Computed values

compound, space group, case, method, remark, result, experiment
RbAu2AsS4 (001) surface, "I222, orthorhombic", t_film = 8.6 Å, HSE06 hybrid DFT, -, surface energy 0.09 J/m2, -
W3Ni2Al3, "P-62m, hexagonal", -, r2SCAN meta-GGA, -, DOS within ~0.4 eV of E_F 0.792 states/eV per atom, -
Sr4RhAg2, -, "thin film exposing the (110) face, ~13 Å thick, indexed on the ordered crystal's axes, outermost Sr replaced by Ca", DFT (PBEsol), -, workfunction 2.83 eV, -
RhZn15, P312, -, r2SCAN meta-GGA, -, DOS within ~0.4 eV of E_F 0.225 states/eV per atom, -
VMoSi, "P-62m, hexagonal", -, r2SCAN+SOC, doubtful: it includes the strain energy of another functional's geometry, enthalpy of formation -0.43 eV atom⁻¹, -
TaW5Mo2, "Pbam, orthorhombic", "neutral tungsten on the molybdenum site (W_Mo), 32-atom host supercell", HSE06 hybrid DFT, -, DOS within ~0.4 eV of E_F 0.330 states/eV per atom, -
Pd6Ag2B (111) surface, "Fm-3m, cubic", t_film = 18.5 Å, DFT (PBEsol), -, computed band gap 0.00 eV, -
CaAuGa, -, "(100) film, about 8 Å thick (on the ordered crystal's own axes), with Sr for the outermost Ca", r2SCAN meta-GGA, -, workfunction 2.47 eV, -
LiCu3MnSe4, "P-43m, cubic", "neutral vacant copper site (Va_Cu), 36-atom host supercell", PBEsol+DMFT, -, largest long-lived d-shell local moment in the paramagnetic state 3.748 μB; largest instantaneous d-shell magnetic moment 3.902 μB, -
La2Pt6Zn, -, "(0001) film, about 12 Å thick (on the ordered crystal's own axes), with Ni for the outermost Pt", r2SCAN meta-GGA, -, computed band gap 0.00 eV, -
LiAlSe2, Pna21, "(010) surface, 4.1 Å film", HSE06 hybrid DFT, -, computed band gap 3.75 eV, "bulk LiAlSe2 (Pna21): band gap 3.6 eV (powder, optical band gap)"
MgMo2O5, Cmcm, "S substituting for O (next to 1 Mg and 3 Mo), 1 in 30", r2SCAN+D3(BJ)-ATM, "doubtful: the cells may differ in a second way, such as a distortion that only some of them made, so their differences needn't come from the stated change", DOS within ~0.4 eV of E_F 0.327 states/eV per atom, -
Pd2Te3, R-3m, -, HSE12s, -, DOS within ~0.4 eV of E_F 0.473 states/eV per atom, -
Cd4HgS4Se, Imm2, "(100) surface, 8.3 Å film", r2SCAN+SOC, doubtful: it includes the strain energy of another functional's geometry, surface energy 0.39 J/m2, -
LuB2C, "Pbam, orthorhombic", "neutral vacant lutetium site (Va_Lu), 32-atom cell, chemical potentials of the pure elements", WC, doubtful: it includes the strain energy of another functional's geometry, E_f 4.33 eV, -
Eu (10-11) surface, "P6_3/mmc, hexagonal", t_film = 11.6 Å, DFT (PBEsol), -, near-E_F spin polarization 41.30 %; largest atomic spin magnetic moment 7.308 μB, -
scheelite-type SrMoO4, I41/a, "Ti substituting for Mo, 1 in 4", MS-PBEl, -, M_tot per cell 2 μB; largest atomic spin magnetic moment 0.619 μB, -
V3P (100) surface, "I-4, tetragonal", t_film = 11.6 Å, r2SCAN meta-GGA, -, DOS within ~0.2 eV of E_F 0.767 states/eV per atom, -
CsI2Br (001) surface, "Pnma, orthorhombic", t_film = 14.5 Å, r2SCAN meta-GGA, -, computed band gap 2.26 eV, -
Zr2AuAg (110) surface, "P4mm, tetragonal", t_film = 9.8 Å, BEEF-vdW, doubtful: it includes the strain energy of another functional's geometry, surface energy 1.49 J/m2, -
Y2SbTe (11-20) surface, "R-3m, rhombohedral", t_film = 8.6 Å, DFT (PBEsol), -, surface energy 0.99 J/m2, -
Hf2Se3Te, P2/m, "neutral O interstitial, 24-atom cell", r2SCAN+D3(BJ), -, maximum change in position of a host atom 0.895 Å, -
Y3Ga, "Cmmm, orthorhombic", -, r2SCAN meta-GGA, -, unit-cell parameter a 4.997 Å; b-axis length 4.986 Å; cell parameter along the c axis 9.111 Å; calculated density 4.923 g/cm³; mean nearest-neighbour distance 3.200 Å; average distance between Ga and its 8 nearest neighbours 3.093 Å, -
Au5Ag, "Amm2, orthorhombic", "neutral interstitial oxygen (O_i), 36-site supercell, μ_Ag at the Ag-rich limit", DFT-LDA, doubtful: it includes the strain energy of another functional's geometry, E_f 0.09 eV, -
BaLaAl2Ge2, "P-3m1, trigonal", "neutral vacant lanthanum site (Va_La), 54-atom host supercell", HSE06 hybrid DFT, -, DOS within ~0.4 eV of E_F 0.381 states/eV per atom, -
In6N5As, P3m1, "neutral N vacancy (site 3 of 5), 36-atom cell", r2SCAN meta-GGA, -, average displacement of first-nearest-neighbor atoms away from the defect site -0.095 Å; maximum change in position of a host atom 0.259 Å, -
YPdCd, "P-62m, hexagonal", -, DFT (PBEsol), -, DOS within ~0.4 eV of E_F 0.683 states/eV per atom, -
Zr3Au2Al, Fd-3m, "Sc substituting for Zr, 1 in 12", AM05, doubtful: it includes the strain energy of another functional's geometry, energy of substitution -0.36 eV, -
ZnBi2F12, -, sheet, DFT (PBEsol), -, E_vac − E_CBM 8.04 eV, -
CrV2S4, "P-1, triclinic", "iodine-for-sulfur substitution (I_S) (5-fold site), 1-in-16 replacement", MACE-MPA-0 (machine-learned potential), -, energy of substitution 1.92 eV, -
KAuSe, "Cmcm, orthorhombic", "magnesium-for-gold substitution (Mg_Au), 1-in-8 replacement", r2SCAN+rVV10, "doubtful: a missing or small moment may come from starting with too little spin, or none", energy of substitution -0.08 eV, -
BaMnCO3F2, "P6_3/m, hexagonal", "nitrogen-for-oxygen substitution (N_O), 1-in-18 replacement", r2SCAN+rVV10, -, M_tot per cell 29 μB; largest atomic spin magnetic moment 4.308 μB, -